First-principles data

Task: estimate the PBEsol result for rhombohedral AlLa$_3$O$_6$ (R32).
Answer: cell volume per atom 15.0 Å³/atom

Q: What does PBE give for hexagonal Ti$_6$CrC$_4$Ge (P$\bar{6}$m2) (remark: doubtful)?
A: The total magnetic moment per atom is 0.18 μB/atom.

Task: estimate the PBE result for orthorhombic Ge$_3$Si$_3$N$_8$ (Imm2).
Answer: cell volume per atom 9.3 Å³/atom

Task: estimate the GFN1-xTB (tight binding) result for SnSi5Ge6 (P3m1).
Answer: cell volume per atom 23.8 Å³/atom

Q: What does MACE-MPA-0 (machine-learned potential) give for SrO2 (I41/amd)?
A: The ΔE relative to I4/mmm is 686.2 meV atom⁻¹.

Q: What does PBE give for orthorhombic FeNa$_3$O$_4$ (Pmn2$_1$) (biaxially strained by -0.8% in the (001) plane)?
A: The total magnetic moment per atom is 0.38 μB/atom.

Q: What does AM05 give for monoclinic VTaO$_5$ (P2$_1$/m) (+4.5% shear, axes [100] and [010])?
A: The calculated lowest direct bandgap is 1.598 eV.

Task: estimate the PBE result for cubic NbSnO$_3$ (Pm$\bar{3}$m).
Answer: average DOS within approximately ±0.2 eV of the Fermi level 0.407 states/eV per atom

Q: What does PBEsol give for orthorhombic CaCO$_3$ (Pnma) (using the PbCO$_3$ cell parameters)?
A: The lowest Γ-point phonon frequency excluding acoustic modes (imaginary reported as negative) is -118.3 1/cm, the direction-averaged optical dielectric constant is 2.733 and the n$_∞$ (orientational average) is 1.653.
As measured, unstrained CaCO3 (R-3c) has an electronic permittivity of 2.63 (in the basal plane, infrared reflectance). As measured, unstrained CaCO3 (aragonite, Pnma) has a refractive index of 1.63 (at 589 nm, average over directions).

Task: estimate the GFN1-xTB (tight binding) result for monoclinic Ge$_{15}$Si (Pm) (-4.5% uniaxial deformation along [010]).
Answer: energy difference ΔE with respect to the unstrained lattice 15.37 meV atom⁻¹ and uniaxial stress (+ tensile, − compressive) -4.417 GPa

Q: What does BLYP give for 2H-SiC (P6$_3$mc)?
A: The cell volume per atom is 11.0 Å³/atom.
When SiC (P63mc) is measured, the volume is 10.34 Å³/atom (diffraction).

Q: What does PBEsol give for Pr2CuO4 (I4/mmm, no. 139) (under uniaxial strain of -1% in the [100] direction) (remark: doubtful: the reference from which the result counts may be unsound)?
A: The energy difference ΔE with respect to the unstrained lattice is -0.917 meV atom⁻¹.

Q: What does PET-OMAD-S (machine-learned potential) give for orthorhombic Ti$_2$NF$_2$Cl (Pmmm) (-3% uniaxial deformation along [010])?
A: The energy difference ΔE with respect to the unstrained lattice is 12.74 meV atom⁻¹ and the uniaxial stress (+ tensile, − compressive) is -10.30 GPa.

Task: estimate the PBE0 result for InAlSb2 (P-4m2).
Answer: calculated lowest direct bandgap 1.957 eV

Q: What does r2SCAN give for MgCdHgTe3 (P3m1)?
A: The lowest Γ-point phonon frequency excluding acoustic modes (imaginary reported as negative) is 23.02 1/cm.

Task: estimate the rSCAN result for wurtzite SiGe (P6$_3$mc).
Answer: ΔE relative to R$\bar{3}$m 22.42 meV atom⁻¹

Q: What does PBE give for cubic B$_4$PN$_3$ (P$\bar{4}$3m)?
A: The bulk elastic modulus is 278 GPa.

Task: estimate the SevenNet-0 (machine-learned potential) result for monoclinic Al$_5$CuRu$_2$IrCo (Pm).
Answer: lowest Γ-point phonon frequency excluding acoustic modes (imaginary reported as negative) 83.71 1/cm

Q: What does LDA give for tetragonal CuMgS$_2$ (P4mm) (remark: doubtful: it includes the strain energy of another functional's geometry)?
A: The E$_f$ is -0.51 eV/atom.

Task: estimate the SevenNet-l3i5 (machine-learned potential) result for rhombohedral ZnCa$_4$O$_5$ (R$\bar{3}$m).
Answer: arithmetic mean of the Voigt and Reuss shear moduli 40.12 GPa, Young's modulus E in the Hill approximation 107.4 GPa, stiffness matrix element C11 173.6 GPa, stiffness matrix element C12 95.97 GPa, stiffness matrix element C13 64.59 GPa and stiffness matrix element C33 198.7 GPa

Task: estimate the GFN1-xTB (tight binding) result for rhombohedral Bi$_8$Te$_9$ (R$\bar{3}$m).
Answer: cell volume per atom 30.8 Å³/atom
In experiments on Bi8Te9 (R-3m), the volume is 34.02 Å³/atom (diffraction).

Q: What does PET-OMat-S (machine-learned potential) give for tetragonal AlCoIrTa (P4mm)?
A: The arithmetic mean of the Voigt and Reuss shear moduli is 93.81 GPa, the Young's modulus E in the Hill approximation is 245.7 GPa, the stiffness matrix element C11 is 337.2 GPa, the stiffness matrix element C12 is 132.4 GPa, the stiffness matrix element C13 is 167.7 GPa and the stiffness matrix element C33 is 324.3 GPa.

Task: estimate the r2SCAN+rVV10 result for a sheet of GeSc2S2Te2 (remark: doubtful).
Answer: work function 5.44 eV

Task: estimate the PBE result for tetragonal Ag$_2$Au$_2$PdSb (P$\bar{4}$m2) (+1.5% shear, axes [110] and [001]).
Answer: average DOS within approximately ±0.2 eV of the Fermi level 0.409 states/eV per atom